First-principles data

According to PET-MAD-S 1.6+D3(BJ) (machine-learned potential), an isolated sheet of Sn$_{5}$GeSi$_{6}$P$_{12}$ has an enthalpy of mixing from the two-dimensional end members GeSiP$_{2}$ and SnSiP$_{2}$ of the same structure type of 1.575 meV atom⁻¹.
According to PBE, a (001)-oriented surface of scandium indium nitride Sc$_{2}$InN$_{3}$ (Immm, orthorhombic) (slab thickness = 14.5 Å) has a surface formation energy of 2.52 J/m².
According to r2SCAN, an arsenic atom occupying a tellurium lattice site in indium gallium telluride InGaTe$_{2}$ (R$\bar{3}$m, rhombohedral) (25% As-doped) has a lattice constant a of 4.166 Å, a cell parameter along the c axis of 20.59 Å, a mean dopant-site bond length (CN = 6) of 2.792 Å and a change in average atomic volume of -7.127 %.
According to HSE06@PBE, a neutral O vacancy (site 5 of 6) in MgZn2O3 (P3m1) (36-atom cell) has a theoretical largest energy gap near the Fermi level of 2.760 eV and a theoretical ε(lowest unoccupied) − ε(highest occupied) of 2.760 eV. Measurements on MgZn2O3 (alloy, P63mc) find a band gap of 3.99 eV (film, optical transmission).
According to WC, Cs3TaO8 (I-42m) has a theoretical largest energy gap near the Fermi level of 3.045 eV and a theoretical ε(lowest unoccupied) − ε(highest occupied) of 3.045 eV.
At the r2SCAN level, AgAl$_{5}$ intermetallic (C2/m, monoclinic) shows a lattice constant a of 14.72 Å, a b-axis length of 2.895 Å and a cell parameter along the c axis of 4.794 Å.
At the HSE06@PBE level, the (0 1 0) face of orthorhombic Ba6SiGeI4 (Fdd2) (3.6 Å thick film) shows a theoretical bandgap energy of 0.97 eV.
According to PBE, the neutral bismuth self-interstitial in Al$_{5}$Sb$_{4}$Bi (I$\bar{4}$m2, tetragonal) (50-atom supercell) has a max. displacement of host atoms of 2.119 Å.
At the HSE06@PBE level, a (111)-oriented antifluorite Li$_{2}$O surface (slab thickness = 5.3 Å) shows an ionization energy of 5.15 eV.
According to PET-OMAD-S (machine-learned potential), fcc La (Fm$\bar{3}$m, cubic) has an average volume per atom of 33.8 A^3/atom. Experimentally, it has a volume of 37.03 Å³/atom (diffraction).
At the PBE+D3(BJ) level, a (0001)-oriented β-Sn$_{3}$N$_{4}$ surface (P6$_{3}$/m, hexagonal) (slab thickness = 6.9 Å) (remark: doubtful: it includes the strain energy of another functional's geometry) shows a surface formation energy of 1.49 J/m².
At the vdW-DF-cx level, a (11$\bar{2}$0)-oriented surface of CoCu intermetallic (P$\bar{6}$m2, hexagonal) (slab thickness = 3.7 Å) shows a net spin moment of 0.89 μ_B/atom.